Calculated properties

We ran HSEsol on cubic ceria (-0.8% biaxial strain parallel to (001)) and found that its calculated min. direct gap is 3.767 eV. In the lab, unstrained CeO2 (cubic fluorite, Fm-3m) shows a smallest direct gap of 3.27 eV (powder, UV-vis absorption).
When TaIr2Ga (space group #139) is calculated with DFT (r2SCAN), the ΔH_f is -0.65 eV/atom.
When Zn6SSe2Te3 (space group #156) is calculated with DFT (PBEsol) (remark: without LO-TO splitting), the highest optical phonon frequency at Γ is 309 1/cm.
When Ba2LaNbO6 (space group #12) (-1% uniaxial deformation along [010]) is calculated with DFT (r2SCAN), the lowest zone-center optical phonon frequency (negative if imaginary) is 58.30 1/cm, the direction-averaged optical dielectric constant is 4.494 and the static refractive index n(0) averaged over directions is 2.120.
When CaZn2Si2 (space group #139) is calculated with WC, the DOS within ~0.2 eV of E_F is 0.212 states/eV per atom.
We ran DFT (PBEsol) on KIF2 (space group P63/mmc) (+1.5% biaxial strain in the (10-10) plane) and found that its lowest zone-center optical phonon frequency (negative if imaginary) is -25.02 1/cm.
We ran DFT (r2SCAN) on Ag2MgGeSeTe3 (space group #8) and found that its ΔH_f is -0.37 eV/atom.
When rutile SnO2 (space group P42/mnm) (+2.4% uniaxial strain along [001]) is calculated with DFT (LDA), the E_strain is 6.250 meV atom⁻¹ and the tension-positive uniaxial stress is 7.102 GPa.
We ran LAK on ordered LiNaSe0.5Te0.5 (space group #99) and found that its ΔH_f is -1.01 eV/atom.
We ran MACE-MPA-0 (machine-learned potential) on La2Rh4NiPdB2 (space group #139) and found that its ΔH_f is -0.67 eV/atom.
We ran DFT (PBEsol) on NbCo3Al2 (space group #123) (external pressure of 5 GPa) (remark: without LO-TO splitting) and found that its highest optical phonon frequency at Γ is 402 1/cm.
We ran DFT (LDA) on ordered In0.25Al0.75P (space group #156) (+2.25% shear, axes [0001] and [1-100]) and found that its calculated min. direct gap is 1.593 eV.